1. Be2CdGe5As2Te2 (P-4m2): DFT (r2SCAN) volume 23.5 Å³ per atom
2. Na<sub>4</sub>Se<sub>2</sub>S (P4<sub>2</sub>/mcm, No. 132): DFT (r2SCAN) volume 23.2 Å³ per atom
3. copper nitrate (P2<sub>1</sub>/c, No. 14): r2SCAN+rVV10 volume 12.0 Å³ per atom; vs experiment: Cu(NO3)2 (Pmn21): volume 12.92 Å³/atom (diffraction)
4. La6O8(O2) (C2/m): DFT (r2SCAN) volume 16.2 Å³ per atom
5. Zr2GeO2S (P4/nmm): DFT (r2SCAN) volume 14.8 Å³ per atom
6. Ni<sub>3</sub>In<sub>2</sub>S<sub>2</sub> shandite: DFT (r2SCAN) volume 16.1 Å³ per atom
7. AlHf<sub>7</sub>Ge<sub>15</sub>AsO<sub>48</sub> (P1, No. 1), no spin: DFT (r2SCAN) volume 13.7 Å³ per atom
8. CsY<sub>14</sub>Zr<sub>7</sub>Ni<sub>14</sub>Si<sub>14</sub>Cl<sub>14</sub> (P-3, No. 147): r2SCAN+rVV10 volume 23.3 Å³ per atom
9. Ba<sub>2</sub>Sr<sub>3</sub>Sb<sub>3</sub> (P6<sub>3</sub>/mcm, No. 193): r2SCAN+rVV10 volume 39.1 Å³ per atom
10. Co<sub>8</sub>CrTi<sub>4</sub>Si<sub>16</sub>O<sub>51</sub> (P1, No. 1): r2SCAN+U+rVV10 volume 14.2 Å³ per atom
11. In<sub>2</sub>Zr<sub>6</sub>C<sub>3</sub>S<sub>6</sub> (R-3, No. 148): DFT (r2SCAN) volume 20.2 Å³ per atom
12. calcite-type strontium carbonate: DFT (r2SCAN) volume 14.4 Å³ per atom; vs experiment: SrCO3 (Pnma): volume 12.95 Å³/atom (diffraction)
13. Co<sub>5</sub>Pt<sub>4</sub>Ga<sub>3</sub> (C2/m, No. 12): DFT (r2SCAN) volume 13.1 Å³ per atom
14. strontium tetraborate (Pmn2<sub>1</sub>, No. 31): DFT (r2SCAN) volume 8.4 Å³ per atom; vs experiment: volume 8.37 Å³/atom (diffraction)
15. Be<sub>4</sub>ThN<sub>4</sub> (I4<sub>1</sub>/amd, No. 141): DFT (r2SCAN) volume 9.6 Å³ per atom
16. LiLu<sub>2</sub>CuSe<sub>4</sub> (Pm, No. 6): r2SCAN+rVV10 volume 22.6 Å³ per atom